* rhombohedral Cd3O5Si (R3m): HSE06 net spin moment 0.00 μB/atom
* tetragonal As3CsMn4 (P4/mmm): r²SCAN+rVV10 highest magnetic moment on any atom 3.96 Bohr magnetons, spontaneous magnetization 0.00 T, E(lowest non-FM order) − E(FM) -393 meV per magnetic atom
* orthorhombic As2Ba2Cd (Cmc21): r²SCAN crystal density 5.42 g/cm³, formation energy with respect to competing phases -70 meV atom⁻¹, E_coh 3.34 eV/atom
* TcSi (P213): r²SCAN r2SCAN resistivity of a square wire of width 8 nm at room temperature 86.9 uOhm cm
* rhombohedral B2BaHfO6 (R-3): DD-r²SCANH with spin-orbit coupling calculated band gap 8.40 eV
* chalcopyrite AlCuTe2: r²SCAN+rVV10 crystal density 5.31 g/cm³, formation energy with respect to competing phases -32 meV atom⁻¹, E_coh 3.62 eV/atom; vs observed: density = 5.5 g/cm³ (chalcopyrite)
* monoclinic B2MoTi4 (P2/m): r²SCAN volume per atom 13.1 Å³/atom
* triclinic C4H5O2N3 (P1): HSE06+D3 volume per atom 9.2 Å³/atom; vs observed: volume = 9.69 Å³/atom (105 K, diffraction)